{"formula": "rhombohedral CdZnSeTe", "sg": "R3m", "case": "+1.6% biaxial strain in the (0001) plane", "xc": "DFT-PBE", "lowest optical phonon frequency at Γ (imaginary shown as negative) [cm^-1]": 39.60}
{"formula": "alpha-Ga2O3", "sg": "R-3c", "case": "-1.2% uniaxial strain along [11-20]", "xc": "PET-OMAD-S (machine-learned potential)", "E_strain [meV per atom]": 1.202, "uniaxial stress (tension positive) [GPa]": -3.282}
{"formula": "tetragonal Mg2YCAs", "sg": "P4mm", "xc": "DFT-PBEsol", "remark": "doubtful: it relaxed to a cell whose proportions differ from the given one's by over 8%", "elastic modulus C33 [GPa]": 92.09, "elastic modulus C44 [GPa]": 62.43, "Poisson's ratio from the Hill-averaged bulk and shear moduli": 0.201, "v_L (polycrystal) [km s⁻¹]": 6.175, "transverse sound velocity v_t of the polycrystalline aggregate [km s⁻¹]": 3.780, "Θ_D (elastic) [K]": 474.3}
{"formula": "ZrTiSi2", "sg": "Cmmm", "xc": "BLYP", "remark": "doubtful: it relaxed to a cell whose proportions differ from the given one's by over 8%", "calculated electronic band gap [eV]": 0.0}
{"formula": "ScAl3O6", "sg": "R-3", "xc": "DFT-PBEsol", "density [g/cm^3]": 3.644, "average nearest-neighbour interatomic distance [Å]": 1.880, "unit-cell parameter a [Å]": 4.862, "lattice constant c [Å]": 14.82, "⟨d_NN⟩ (Sc site, 6-fold coordination) [Å]": 2.122}
{"formula": "orthorhombic PbMgSSe", "sg": "Pmm2", "xc": "PET-OMAD-S (machine-learned potential)", "shear modulus (VRH average) [GPa]": 22.41, "aggregate Young's modulus Y (VRH) [GPa]": 55.74, "Poisson's ratio from the Hill-averaged bulk and shear moduli": 0.244, "v_L (polycrystal) [km s⁻¹]": 3.411, "transverse sound velocity v_t of the polycrystalline aggregate [km s⁻¹]": 1.986, "Θ_D (elastic) [K]": 224.2}
{"formula": "cubic indium arsenide", "sg": "F-43m", "case": "+2% uniaxial strain along [001]", "measured": "unstrained InAs (F-43m): volume 27.79 Å³/atom (diffraction)", "xc": "DFT-r2SCAN", "volume per atom [Å³/atom]": 29}
{"formula": "trigonal ordered Hg0.5Zn0.5Se", "sg": "P3m1", "xc": "DFT-HSE06", "calculated electronic band gap [eV]": 0.8}
{"formula": "hexagonal MoPtS4", "sg": "P-6m2", "xc": "DFT-r2SCAN", "calculated electronic band gap [eV]": 0.0}
{"formula": "orthorhombic CrW3C2N2", "sg": "Fmm2", "case": "-1.2% biaxial strain in the (001) plane", "xc": "DFT-PBEsol", "unit-cell parameter a [Å]": 5.476, "cell parameter along the b axis [Å]": 5.598, "lattice constant c [Å]": 9.921, "density [g/cm^3]": 14.32, "average nearest-neighbour interatomic distance [Å]": 2.116, "minimum distance from N to its nearest neighbors [Å]": 2.129}
{"formula": "cubic MnFeTi4O8", "sg": "F-43m", "xc": "PBE+U", "net magnetization [μB per atom]": 0.5}
{"formula": "rock-salt SrTe", "sg": "Fm-3m", "measured": "smallest direct gap 3.6 eV (optical spectroscopy)", "xc": "HSE03", "calculated smallest direct gap [eV]": 3.033}
{"formula": "trigonal lead metaantimonate", "sg": "P-31m", "measured": "optical gap 3.54 eV (taking the edge as indirect, at an unstated temperature, by diffuse reflectance, on a powder)", "xc": "DFT-PBE", "calculated electronic band gap [eV]": 2.0}
{"formula": "orthorhombic ordered Ta5Ge1.5Si1.5", "sg": "Fmm2", "xc": "DFT-r2SCAN", "enthalpy of formation [eV per atom]": -0.5}
{"formula": "rhombohedral PtCu6", "sg": "R-3m", "case": "-3% biaxial strain in the (0001) plane", "xc": "DFT-r2SCAN", "mean density of states in a window of roughly ±0.2 eV centred on E_F [states/eV per atom]": 0.302, "mean in-plane normal stress in the tension-positive convention [GPa]": -12.41}
{"formula": "WReS4", "sg": "P-6m2", "case": "at 1.5 GPa", "xc": "rev-vdW-DF2", "volume change [%]": -3.468}